formula  symmetry  system  method  remark  result  observed
Ca2AsPO7  Cm  -  r2SCAN meta-GGA  signs depend on the cell's orientation  linear EO (Pockels) coefficient r$_{31}$ 0.92 pm/V; linear EO (Pockels) coefficient r$_{62}$ 0.82 pm/V; linear EO (Pockels) coefficient r$_{21}$ 0.73 pm/V; linear EO (Pockels) coefficient r$_{23}$ -0.67 pm/V; linear EO (Pockels) coefficient r$_{53}$ 0.41 pm/V; linear EO (Pockels) coefficient r$_{11}$ 0.38 pm/V  -
monoclinic Pr$_5$As$_2$O$_{10}$Cl  C2/m  -  r2SCAN meta-GGA  -  ω$_{LO}$,max 763 1/cm  -
langasite-type La$_3$Ga$_5$ZrO$_{14}$  -  -  r2SCAN meta-GGA  -  powder d$_{eff}$ 1.42 pm/V; d$_{max}$ for E(2ω) ∥ E(ω) 2.05 pm/V; Miller's delta 0.060 pm/V  -
delafossite AgGaO$_2$  R-3m  -  r2SCAN meta-GGA  -  wavenumber of the most intense infrared band 365 1/cm; integrated IR intensity (strongest peak) 1425 km/mol; total infrared intensity 2288 km/mol; ω$_{LO}$,max 687 1/cm  -
langasite-type Ca$_3$Al$_3$NbSi$_2$O$_{14}$  -  -  r2SCAN meta-GGA  signs depend on the cell's orientation  linear EO (Pockels) coefficient r$_{11}$ 0.76 pm/V; linear EO (Pockels) coefficient r$_{41}$ -0.23 pm/V  -
rhombohedral Ba$_6$SrZr(BO$_3$)$_6$  R-3  -  r2SCAN meta-GGA  -  ΔH$_f$ -3.10 eV/atom  -
tetragonal HfAg  P4/nmm  -  PBEsol + SOC  -  ρ(300 K) 15.0 μΩ·cm  -
SrPtO3  Cmcm  -  r²SCAN + SOC  The undoped crystal's own electrons and holes change the coefficient by 10 μV/K or more up to 10¹⁸ per cm³ at 900 K, and the second set's often at heavier doping and lower temperature too. Those values hang on the gap, and on giving electrons and holes the same relaxation time. r2SCAN usually makes a gap too narrow. HSE06 gives these bands a gap of 2.86 eV  undoped thermopower at 900 K with ∇T along a -772 μV/K; undoped b-axis Seebeck coefficient at 900 K -842 μV/K; intrinsic c-axis thermopower at 900 K 647 μV/K  -
wurtzite GaP  -  -  r2SCAN meta-GGA  -  n$_o$ 3.011; n (E ∥ c) 3.074  GaP (F-43m): refractive index = 3.2 (298 K), refractive index = 3.0379 (at 2000 nm, minimum deviation in a prism)
monoclinic CsLiSO$_3$·2H$_2$O  Cm  p-type conduction  r²SCAN + SOC  -  Seebeck coefficient at 900 K and a carrier concentration of 1e+18 cm⁻³ 806 μV/K; Seebeck coefficient at 900 K and a carrier concentration of 1e+19 cm⁻³ 607 μV/K; Seebeck coefficient at 900 K and a carrier concentration of 1e+20 cm⁻³ 408 μV/K; Seebeck coefficient at 900 K and a carrier concentration of 1e+21 cm⁻³ 206 μV/K  -
orthorhombic RbBrO$_4$  Pnma  -  r2SCAN meta-GGA  -  constant-volume specific heat (Cv, 298 K) 0.499 J/(g K)  -
Cd4Te3Se  R3m  holes  HSE06 + SOC  -  maximum PF/τ at room temperature 3.2 ×10¹⁰ W/(m K² s); maximum PF/τ at 600 K 11 ×10¹⁰ W/(m K² s); maximum PF/τ at 900 K 22 ×10¹⁰ W/(m K² s)  -